First-principles data

Y<sub>2</sub>ZrO<sub>3</sub> [P-3m1, trigonal] was studied in GGA-PBEsol, where its near-Fermi-level density of states (DOS, window half-width ≈ 0.2 eV) equals 0.407 states/eV per atom. Within vdW-DF-cx+U, BaCoSeSO<sub>8</sub> [Cm, monoclinic] (magnetic ordering: UUD) is found to have a magnetic moment per atom of 0.08 μ_B/atom. Within EAM (force field), W<sub>5</sub>Mo<sub>7</sub> [P2/m, monoclinic] ((001) in-plane biaxial strain of +2%) is found to have a cell volume per atom of 16.2 Å^3/atom. Al3B3P4As2 [P3m1] was studied in PET-OMAD-S (machine-learned potential), where its Hill-averaged shear modulus G<sub>H</sub> equals 55.01 GPa, its Young's modulus (Voigt–Reuss–Hill average) equals 139.3 GPa, its elastic stiffness coefficient c<sub>11</sub> equals 163.1 GPa, its elastic stiffness coefficient c<sub>12</sub> equals 54.97 GPa, its elastic stiffness coefficient c<sub>13</sub> equals 57.67 GPa and its elastic stiffness coefficient c<sub>33</sub> equals 241.9 GPa. Within r²SCAN, Pb<sub>2</sub>Cd<sub>2</sub>BeSe<sub>5</sub> [Cm, monoclinic] is found to have a cell volume per atom of 28.7 Å^3/atom. Mn2CuAu3 [Cmmm] (+2.4% shear strain between [001] and [100]) was studied in GGA-PBEsol, where its calculated E<sub>g</sub> equals 0.00 eV. Within MGGAC, VHf4S4Se6 [P3m1] is found to have a calculated E<sub>g</sub> of 0.00 eV. Zr6FeCd5 [Immm] (at 6 GPa) was studied in HSE, where its cell volume per atom equals 19.6 Å^3/atom. Within HSE, Ti4CoCu8Al3 [P4/mmm] (at 12 GPa) (remark: doubtful: the cell isn't fully relaxed) is found to have a near-Fermi-level density of states (DOS, window half-width ≈ 0.4 eV) of 0.385 states/eV per atom, a near-E<sub>F</sub> spin polarization of 6.70 % and a maximum local spin moment of 2.244 μ_B. Within GGA-PBEsol, Ba<sub>2</sub>La<sub>2</sub>O<sub>5</sub> [P2<sub>1</sub>/c, monoclinic] ((001) in-plane biaxial strain of +0.75%) is found to have a cell volume per atom of 17.8 Å^3/atom. Within WC, Ba<sub>4</sub>Rh<sub>2</sub>Au<sub>2</sub>CN [I4/mmm, tetragonal] is found to have a calculated E<sub>g</sub> of 0.00 eV. Y<sub>2</sub>Ga<sub>4</sub>ScAlN<sub>8</sub> [Amm2, orthorhombic] (ε_[001] = -2%, uniaxial) was studied in GGA-PBEsol, where its median energy of optical transitions equals 5.793 eV, its strain energy E<sub>s</sub> equals 0.763 meV/atom and its uniaxial stress (tension positive) equals -0.822 GPa. 6R-tantalum(IV) selenide was studied in r2SCAN+rVV10, where its calculated E<sub>g</sub> equals 0.00 eV. Experiment gives TaSe2 (2H, P63/mmc) a band gap of 0 eV (a metal, no gap). Ga<sub>7</sub>P<sub>4</sub>As<sub>3</sub> [R3m, rhombohedral] was studied in r²SCAN, where its cell volume per atom equals 21.3 Å^3/atom. K5H4F [R-3m] was studied in WC, where its onset energy of strong light absorption (abs. coeff. 10/μm) equals 3.596 eV, its reflectivity R(λ = 589 nm) equals 7.209 %, its real part of the complex refractive index at 589 nm equals 1.734, its extinction coefficient k at 589 nm equals 0.000, its real part of the complex refractive index at 193 nm equals 1.195 and its extinction coefficient k at 193 nm equals 0.583. magnesium metasilicate ilmenite (+3% biaxial (11-20) strain at constant perpendicular cell length) was studied in GGA-PBEsol, where its onset energy of strong light absorption (abs. coeff. 10/μm) equals 6.274 eV, its reflectivity R(λ = 589 nm) equals 8.533 %, its real part of the complex refractive index at 589 nm equals 1.825, its extinction coefficient k at 589 nm equals 0.000, its real part of the complex refractive index at 193 nm equals 2.121 and its extinction coefficient k at 193 nm equals 0.169. Measurements on unstrained MgSiO3 (enstatite) find a refractive index of 1.65 (approximate average index). Within r²SCAN, SrCu [R-3m, rhombohedral] ((0001) in-plane biaxial strain of +1.5%) is found to have a near-Fermi-level density of states (DOS, window half-width ≈ 0.2 eV) of 0.544 states/eV per atom, a mean carrier speed at the Fermi energy of 5.219 10⁵ m/s, a strain energy E<sub>s</sub> of 2.950 meV/atom and a ⟨σ<sub>∥</sub>⟩ (tension positive) of 1.007 GPa. Within TM, Fe<sub>3</sub>Co<sub>2</sub>PdNi<sub>6</sub> [Pmm2, orthorhombic] (remark: doubtful: it includes the strain energy of another functional's geometry) is found to have a formation energy per atom of -0.06 eV per atom. Within SCAN, In2CoNiSn2 [R3m] is found to have a near-Fermi-level density of states (DOS, window half-width ≈ 0.2 eV) of 0.549 states/eV per atom. KNiRhCl<sub>6</sub> [P-31m, trigonal] was studied in vdW-DF-cx (remark: doubtful: it includes the strain energy of another functional's geometry), where its formation energy per atom equals -1.19 eV per atom. Ti<sub>3</sub>Au<sub>3</sub>Zn<sub>3</sub>Al<sub>2</sub>Ga [P-1, triclinic] (ordered P-1 structure with 44% unlike-atom pairs) was studied in GGA-PBEsol, where its near-Fermi-level density of states (DOS, window half-width ≈ 0.4 eV) equals 0.589 states/eV per atom and its energy relative to the P-1 ordering with 67% unlike pairs equals -1.643 meV/atom. Within GGA-PBEsol, MgBeZn2Se4 [Fmm2] is found to have a cell volume per atom of 21.7 Å^3/atom. potassium metaaluminate [P6<sub>3</sub>/mmc, hexagonal] was studied in r²SCAN, where its cell volume per atom equals 11.1 Å^3/atom. When KAlO2 (Pbca) is measured, the volume is 14.35 Å³/atom (300 K, diffraction). Cr8Al [I4/mmm] (+1% uniaxial strain along [001]) was studied in r²SCAN, where its near-Fermi-level density of states (DOS, window half-width ≈ 0.2 eV) equals 0.712 states/eV per atom, its strain energy E<sub>s</sub> equals 1.601 meV/atom and its uniaxial stress (tension positive) equals 4.219 GPa.